Experiment gives unstrained SnS1.25Se0.75 (alloy, P-3m1) an optical gap of 1.71 eV (300 K, piezoreflectance). ordered SnS1.25Se0.75 (Cm) (-0.8% uniaxial strain along [100]) was studied in HSE06@PBE, where its calculated band gap equals 1.2 eV.
Within DFT-PBE, CdCuSn2O6 (R3) (remark: without LO-TO splitting) is found to have a highest zone-center phonon frequency of 557 cm⁻¹.
Within DFT-PBE, ordered W0.75Mo0.25O3 (Pmm2) (-1.5% uniaxial strain along [010]) (remark: doubtful: it includes the strain energy of another functional's geometry) is found to have an energy relative to the unstrained cell of 4.556 meV/atom.
PbHfCO (P3m1) (at 6 GPa) was studied in rev-vdW-DF2, where its density equals 9.868 g/cm³, its mean distance to the nearest neighbour equals 2.132 Å and its change in volume equals -6.195 %.
TaPtTe4 (P2/m) was studied in r²SCAN+D3(BJ), where its volume equals 28 Å³ per atom.
Hf3Zr2O4N (R3m) was studied in vdW-DF, where its density of states within about 0.2 eV of the Fermi level equals 0.434 states/eV per atom.
Measurements on ScPO4 (I41/amd) find a volume of 10.50 Å³/atom (diffraction). ScPO4 (I-4) was studied in DFT-PBEsol, where its volume equals 22 Å³ per atom.
InGa2AlO6 (R3) (R3 order with 54% unlike pairs) was studied in DFT (LDA), where its calculated band gap equals 2.6 eV.
CdZnSe2 (R-3m) was studied in DFT-PBE (remark: doubtful), where its density of states within about 0.2 eV of the Fermi level equals 0.223 states/eV per atom.
Within PW91, a freestanding sheet of ZrTiSe2Te2 (+0.75% biaxial strain in its plane) is found to have a calculated band gap of 0.0 eV.
In experiments on CO2 (dry ice, Pa-3), the density is 1.56 g/cm³. CO2 (Fm-3m) was studied in DFT-PBEsol, where its density equals 3.373 g/cm³, its mean distance to the nearest neighbour equals 1.916 Å, its lattice constant a equals 4.425 Å and its shortest distance from C to another atom equals 1.916 Å.
SSeI4 (Cmmm) (at 2 GPa) was studied in rev-vdW-DF2, where its lowest optical phonon at the zone centre (negative if imaginary) equals -177.8 cm⁻¹.
NbWS2Te2 (P3m1) was studied in optB88-vdW, where its density of states within about 0.2 eV of the Fermi level equals 0.639 states/eV per atom.
Within PET-OMat-S (machine-learned potential), a freestanding sheet of HfS2 is found to have a lowest optical phonon at the zone centre (negative if imaginary) of 124.7 cm⁻¹.
Within DFT (LDA), a freestanding sheet of WSeTe (+0.5% biaxial strain in its plane) is found to have an energy relative to the unstrained cell of 0.393 meV/atom and a mean in-plane stress, positive in tension of 0.648 N/m.
MgZnSiO4 (C2/m) (-3% uniaxial strain along [010], other dimensions held) was studied in DFT-r2SCAN, where its calculated smallest direct gap equals 4.261 eV.
Within PBE+D4, CuSe3 (P4/mmm) is found to have a bulk modulus of 54 GPa.
wurtzite BN (-2.4% uniaxial strain along [11-20]) was studied in DFT-PBE, where its energy relative to the unstrained cell equals 10.28 meV/atom and its uniaxial stress, positive in tension equals -23.33 GPa.
Experimentally, unstrained TiSi (Pnma) has a band gap of 0 eV (metallic, no gap). Within DFT-r2SCAN, FeB-type TiSi (Pnma) (+1% uniaxial strain along [010]) is found to have a calculated band gap of 0.0 eV.
CsCl-type PdAl was studied in rSCAN, where its density of states within about 0.2 eV of the Fermi level equals 0.300 states/eV per atom and its mean Fermi velocity equals 10.99 10⁵ m/s.
Within r²SCAN+D3(BJ), InB2N3 (P-6m2) is found to have a density of states within about 0.4 eV of the Fermi level of 0.301 states/eV per atom.
SnZr2MoS8 (P3m1) was studied in rev-vdW-DF2, where its calculated band gap equals 0.0 eV.
Within DFT (LDA), FeNiB (Fmmm) is found to have a net magnetic moment of 0.5 μB per atom.
Within MACE-MPA-0 (machine-learned potential), ordered Cd0.25Zn0.75O (P-43m) is found to have a formation energy of -1.4 eV per atom.